First-principles data

* PbBiO2F(001) surface [P21/m, #11], thickness t = 14.4 Å: LDA ionization energy 4.94 eV
* SnNi2Se2S [C2/m, #12]: SevenNet-l3i5 (machine-learned potential) ΔE_f -0.33 eV per atom
* BaZn2AlGe [I4mm, #107], neutral missing germanium atom (VGe), supercell of 25 atoms: rev-vdW-DF2 DOS near E_F (about ±0.4 eV) 0.373 states/eV per atom
* SnI2O6F2 [P21, #4], two-dimensional structure, 1 layer thick: rVV10 computed E_g 3.17 eV; vs measured: bulk SnI2O6F2 (P21): band gap 4.08 eV
* YScN2(001) surface [I41/amd, #141], thickness t = 7.0 Å: r2SCAN ionization energy 3.37 eV
* Sb4O5Cl2 [P21/c, #14], tellurium atom occupying a chlorine lattice site (TeCl), 1 of 8 replaced: PBEsol total spin magnetic moment of the cell 0.999 μ_B, maximum site-projected spin moment 0.369 μ_B
* CuAl2-type Cr2B, carbon atom occupying a boron lattice site (CB), 1 of 8 replaced: r²SCAN-L DOS near E_F (about ±0.4 eV) 0.833 states/eV per atom
* Fe4Rh5Cu(101) surface [P4/mmm, #123], thickness t = 5.8 Å: HSE06 vacuum work function 3.96 eV
* HfVCo4 [F-43m], neutral Co vacancy, 24-atom cell: r2SCAN DOS near E_F (about ±0.4 eV) 0.966 states/eV per atom, spin polarization near E_F -15.13 %
* Pb4Cd2Sn2AsTe7 [Cm, #8], middle pair: HSE06 computed ε(lowest unoccupied) − ε(highest occupied) 0.000 eV
* Zn3S2Te(11-20) surface [P3m1, #156], thickness t = 7.9 Å: PBEsol ionization energy 5.52 eV
* Zr2Sn3S3Se7 [Cm, #8]: rVV10 mean atomic volume 26.1 A^3/atom
* Ca2VMnO7 [Cm, #8], neutral missing oxygen atom (Va_O) (site 2 of 5), supercell of 33 atoms: HISS computed largest E_g near the Fermi energy 3.812 eV, computed ε(lowest unoccupied) − ε(highest occupied) 3.812 eV, total spin magnetic moment of the cell 8 μ_B, maximum site-projected spin moment 2.519 μ_B
* ordered Ru2Si0.75Ge2.25 [P1, #1]: PBEsol (remark: doubtful: the cells may differ in a second way, such as a distortion that only some of them made, so their differences needn't come from the stated change) effective mass of electrons 1.67 m0
* ScFe4As2(100) surface [P42/mnm, #136], thickness t = 6.9 Å: HSE06 (remark: doubtful: it includes the strain energy of another functional's geometry) surface energy per unit area 1.31 J/m^2
* BaTiF6, (11-20) film, about 7 Å thick, with Cl for the outermost F: HSE06 electron affinity χ 4.80 eV
* SrSn2Se3(10-10) surface [P-3m1, #164], thickness t = 11.1 Å: r2SCAN (remark: doubtful: it includes the strain energy of another functional's geometry) surface energy per unit area 0.41 J/m^2
* Be2Zr [P6/mmm, #191]: r2SCAN computed E_g 0.00 eV
* ZrAl3 [C2/m, #12]: r2SCAN lattice constant a 5.654 Å, unit-cell parameter b 5.654 Å, lattice constant c 9.063 Å
* SrMg2As2(11-20) surface [P-3m1, #164], thickness t = 8.8 Å: PBEsol electron affinity χ 3.08 eV
* Hf5CuPb3 [P63/mcm], Ta substituting for Hf (8-fold site), 5% Ta: HISS DOS near E_F (about ±0.4 eV) 0.573 states/eV per atom
* IrCo(001) surface [I41/amd, #141], thickness t = 9.3 Å: rVV10 (remark: doubtful) vacuum work function 5.51 eV
* stannite Cu2CdGeSe4 [I-42m, #121]: PBEsol0 (remark: doubtful) computed largest E_g near the Fermi energy 1.325 eV; vs measured: band gap 1.29 eV (300 K)
* ordered Mg0.125Cd0.875Te [Cm, #8], arsenic atom occupying a tellurium lattice site (AsTe) (site 3 of 8), 1 of 24 replaced: r2SCAN lattice constant a 7.995 Å, unit-cell parameter b 4.617 Å, lattice constant c 30.22 Å, average distance from the impurity site to the 4 nearest atoms 2.605 Å, ΔV/V (per-atom volumes) -0.998 %